## ordered Cd₀.₂₅Zn₀.₇₅Se (No. 115), +1.5% equibiaxial strain in (110)
CHGNet 0.3.0 (machine-learned potential) results
volume: 25.3 Å³ per atom

## In2GaP3 (P3m1), -2.25% biaxial strain in the (0001) plane
DFT-PBEsol results
lowest optical phonon at the zone centre (negative if imaginary): 47.14 cm⁻¹
mean lattice thermal conductivity at 300 K: 31.68 W/(m K)
lattice thermal conductivity across the c axis at 300 K: 32.40 W/(m K)
lattice thermal conductivity along the c axis at 300 K: 30.24 W/(m K)
mean lattice thermal conductivity at 300 K with a single isotope of each element: 32.36 W/(m K)

## La3Fe2RuCo6 (C2/m)
AM05 results
remark: doubtful: it includes the strain energy of another functional's geometry
formation energy: 0.14 eV per atom

## SnGa₄Sb₂Te (No. 121)
PET-OMAD-S (machine-learned potential) results
remark: without LO-TO splitting
highest zone-center phonon: 228 cm⁻¹

## MgBr2 (R-3m)
rVV10 results
volume: 27.0 Å³ per atom

## AgAu2Al (Cm)
hybrid DFT (HSE06) results
calculated band gap: 0.00 eV

## NiAu₂Sr₂O₂Se₂ (No. 139), at the lattice parameters of Sr₂Ag₂NiO₂Se₂
DFT (r2SCAN) results
remark: doubtful; without LO-TO splitting
highest zone-center phonon: 425 cm⁻¹

## Ga₅InP₆ (No. 146)
GFN1-xTB (tight binding) results
remark: without LO-TO splitting
highest zone-center phonon: 347 cm⁻¹

## Zr2VFe3 (R-3m), at 16 GPa
MACE-MPA-0 (machine-learned potential) results
lowest optical phonon at the zone centre (negative if imaginary): 126.9 cm⁻¹

## MoNbSeTe₃ (No. 156), +3% biaxial strain parallel to (0001), zero out-of-plane strain
DFT (LDA) results
density of states within about 0.2 eV of the Fermi level: 0.626 states/eV per atom
largest spin moment on one atom: 0.000 μB

## SnGeO4 (I-4m2), -0.8% biaxial strain in the (001) plane
hybrid DFT (HSE06) results
calculated band gap: 3.20 eV

## InScS₂ (No. 166)
PBEsol+SOC results
calculated smallest direct gap: 1.226 eV

## ZnSrS₂O₈ (No. 164)
MACE-MPA-0 (machine-learned potential) results
formation energy: -1.95 eV per atom

## Sn₃CoMn₂ (No. 65)
hybrid DFT (HSE06) results
volume: 21.0 Å³ per atom

## 2H-Ge, -1.2% equibiaxial strain in (112̄0)
GFN1-xTB (tight binding) results
volume: 24.0 Å³ per atom
observed: unstrained Ge (Fd-3m): volume 22.63 Å³/atom (298 K, diffraction)

## BN (P-6m2), +1.5% uniaxial strain along [0001]
DFT (LDA) results
volume: 8.8 Å³ per atom
observed: unstrained BN (F-43m): volume 5.91 Å³/atom (diffraction)